First-principles data

Q: What does r2SCAN+U+rVV10 give for the gallium vanadium molybdenum oxide GaVMo₂O₆ in R3, no. 146?
A: The average volume per atom is 10.9 A^3/atom.

Q: What does DFT-HSE06 give for the silver palladium bromide Ag₂PdBr₆ in Fddd, no. 70?
A: The calculated direct band gap is 0.60 eV.

Q: What does r2SCAN+D4 give for BBr3 in P63/m?
A: The average volume per atom is 31.0 A^3/atom.
Experiment gives BBr3 (P63/m) a volume of 30.65 Å³/atom (diffraction).

Q: What does DFT-r2SCAN give for the strontium manganese phosphide Sr₂MnP₂ in Cmc2₁, no. 36?
A: The formation energy is -1.14 eV/atom.

Q: What does r2SCAN+rVV10 give for the cesium potassium platinum selenide CsKPt₃Se₄ in Fdd2, no. 43?
A: The formation energy is -0.77 eV/atom.

Task: estimate the r2SCAN+U+rVV10 result for the lithium titanium chloride Li₃TiCl₆ in C2/m, no. 12 (remark: the magnetic order is undecided).
Answer: maximum local moment m_max 0.83 Bohr magnetons, μ_0M_s 0.06 T and magnetic energy difference ΔE = E_other − E_FM (lowest-energy other order) 0.0 meV per magnetic atom

Task: estimate the DFT-PBE result for the potassium barium uranium telluride KBaUTe₃ in C2/m, no. 12.
Answer: maximum local moment m_max 2.73 Bohr magnetons, μ_0M_s 0.15 T, absolute spin polarisation at the Fermi level 100 % and magnetic energy difference ΔE = E_other − E_FM (lowest-energy other order) 1 meV per magnetic atom

Task: estimate the DFT-PBEsol result for the lanthanum nickel rhenium oxide LaNiReO₆ in P2₁/m, no. 11.
Answer: average volume per atom 12.5 A^3/atom